Calculated properties

GW (G₀W₀@PBE) gives rock salt silver(I) chloride in Fm-3m, No. 225 (+2.4% (111) biaxial strain, out-of-plane dimension fixed) a calculated Eg^dir of 4.588 eV. In the lab, unstrained AgCl (Fm-3m) shows a smallest direct gap of 5.15 eV.
MACE-MPA-0 (machine-learned potential) predicts that monoclinic CdGe2O7Sn in C2, No. 5 (uniaxial strain ∥ [100]: -1%) has a volume per atom of 13 Å³/atom.
r2SCAN+D3(BJ) gives monoclinic arsenic selenide in C2/m, No. 12 (lattice fixed to that of As2Te3) a minimum optical phonon frequency ω_min at the Γ point (imaginary modes negative) of -56.05 cm⁻¹.
GGA-PBE gives Pb2NbTiO6 in P4/mmm a density of states within about 0.2 eV of the Fermi energy of 0.248 states/eV per atom.
HSE06@PBE predicts that beta-magnesium silicide has a calculated VBM–CBM gap of 0.6 eV. Measurements on it find a band gap of 0.77 eV (antifluorite, 0 K).
GGA-PBEsol predicts that simple cubic germanium has a bulk elastic modulus of 81 GPa. Experiment gives Ge (Fd-3m) a bulk modulus of 77 GPa (experimental reference value).
PET-OMAD-S+D3(BJ) (machine-learned potential) gives trigonal Hf4S2Se8Zr in P-3m1, No. 164 a minimum optical phonon frequency ω_min at the Γ point (imaginary modes negative) of 18.52 cm⁻¹.
rigid-ion Morse (force field) predicts that Mg3ZnO4 in R3m (+2% biaxial strain in the (0001) plane) has an E(ε) − E(0) of 8.438 meV/atom and an average in-plane normal stress (+ tensile, − compressive) of 6.879 GPa.
r2SCAN meta-GGA gives monoclinic CHf2N in Cm, No. 8 a density of states within about 0.4 eV of the Fermi energy of 0.323 states/eV per atom.
r2SCAN meta-GGA predicts that cubic lead hafnate in Pm-3m, No. 221 (external pressure of 6 GPa) has a calculated VBM–CBM gap of 2.9 eV. In the lab, PbHfO3 (perovskite, Pbam) at ambient pressure shows a band gap of 3.4 eV (optical measurement).
SCAN predicts that rhombohedral La4O12Zr3 in R-3, No. 148 (+1% (0001) biaxial strain) has a reciprocal of the direction-averaged inverse hole effective mass of 1.143 m₀.
HSE06@PBE gives In2SeS in P-6m2 a calculated VBM–CBM gap of 1.1 eV.